monoclinic SeO2 (C2/c) by HSEsol => theoretical smallest direct gap 4.253 eV
cubic Rb3BiSe4 (I-43m) by GW (G0W0@PBE) => theoretical smallest direct gap 2.171 eV
In4P3Sb (I-42m) by r²SCAN+SOC => theoretical smallest direct gap 0.507 eV
IrTeI (P3m1) by rMGGAC => theoretical smallest direct gap 1.665 eV
trigonal AlSnO3 (P-31m) by MS-B86bl => theoretical smallest direct gap 2.101 eV
rhombohedral Te2Se (R3m), -1.2% biaxial strain parallel to (0001) by rev-vdW-DF2 => theoretical smallest direct gap 0.629 eV
tetragonal LiSr2BiO (P4/mmm) by SCAN (remark: doubtful: the gap is so narrow that the bands may be crossed or inverted) => theoretical smallest direct gap 0.019 eV
zinc-blende AlP, ε_biax = +3% in the (111) plane, all other strains zero by WC => theoretical smallest direct gap 2.400 eV [measured: unstrained AlP (cubic, F-43m): smallest direct gap 3.6 eV (4.2 K, at Γ point)]
rhombohedral Ca2SeTe (R-3m) by GLLB-SC => theoretical smallest direct gap 4.030 eV
trigonal K2PbCl6 (P-3m1) by HISS+SOC => theoretical smallest direct gap 3.264 eV, elastic stiffness constant C11 24.72 GPa, elastic stiffness constant C12 8.72 GPa, elastic stiffness constant C13 0.16 GPa, elastic stiffness constant C33 5.22 GPa, elastic stiffness constant C44 -2.94 GPa
monoclinic MgPbS2 (C2/m) by HSE06 => theoretical smallest direct gap 2.462 eV
tetragonal Cu2InBSe4 (I-4) by PBEsol => theoretical smallest direct gap 0.569 eV
cubic HfAuIn (F-43m), -1% biaxial strain parallel to (001) by PBEsol => theoretical smallest direct gap 0.701 eV
hexagonal NaAlPH (P63mc), P = 2.5 GPa by r²SCAN0 => theoretical smallest direct gap 4.774 eV
CsLiTe (P-6m2) by HSE06 => theoretical smallest direct gap 2.745 eV
tetragonal SrHgF4 (P4/mmm) by HSE12s => theoretical smallest direct gap 4.811 eV, 50th-percentile optical transition energy 14.49 eV
trigonal KGaPH (P3m1) by HSE06 => theoretical smallest direct gap 2.792 eV
tetragonal MgZnO2 (P4/mmm), -3% [110] uniaxial strain by HSE06 => theoretical smallest direct gap 4.590 eV [measured: MgZnO2 (alloy, P63mc): band gap 4.5 eV (film)]
tetragonal BeZnO2 (I-42d) by SCAN+rVV10 => theoretical smallest direct gap 3.272 eV
half-Heusler TiPtGe (F-43m), +1% uniaxial strain along [001] by HSE06 => theoretical smallest direct gap 2.579 eV, E(ε) − E(0) 0.748 meV per atom, applied uniaxial stress (σ > 0 for tension) 1.294 GPa
orthorhombic K2SICl3Br2 (Fmm2) by HSE06 => theoretical smallest direct gap 2.431 eV
zinc-blende ZnS by LDA => theoretical smallest direct gap 2.373 eV [measured: band gap 3.54 eV (sphalerite, 298 K)]
trigonal Sn4ZrS4Se6 (P3m1) by r²SCAN0 => theoretical smallest direct gap 2.672 eV
tetragonal Rb2CdF2I2 (I4/mmm) by r2SCAN => theoretical smallest direct gap 3.091 eV
rhombohedral Na3AuSe2 (R-3c) by ωB97X => theoretical smallest direct gap 7.905 eV
trigonal Ti2CN4 (P-3m1), using the Hf2CN4 cell parameters by GW (G0W0@r²SCAN) => theoretical smallest direct gap 2.362 eV
orthorhombic BeHg3S2Se2 (Fmm2), +2% biaxial strain parallel to (001) by HSE06 => theoretical smallest direct gap 1.059 eV, E(ε) − E(0) 3.781 meV per atom, mean biaxial stress (tension positive) 1.245 GPa
orthorhombic SrCdO2 (Pnma), using the SrZnO2 cell parameters by DD-RSH-CAM => theoretical smallest direct gap 3.419 eV
orthorhombic BiSbS3 (Pmn21), using the BiSbSe3 cell parameters by HSE06+D3(BJ) => theoretical smallest direct gap 1.961 eV
LiSr2AgO4 (P4/mmm) by LDA => theoretical smallest direct gap 0.735 eV
monoclinic TlMgInI2Br4 (C2), using the TlCdInI2Br4 cell parameters by LDA => theoretical smallest direct gap 1.870 eV
rhombohedral InAl4SbAs4 (R3m) by HSE06 => theoretical smallest direct gap 1.352 eV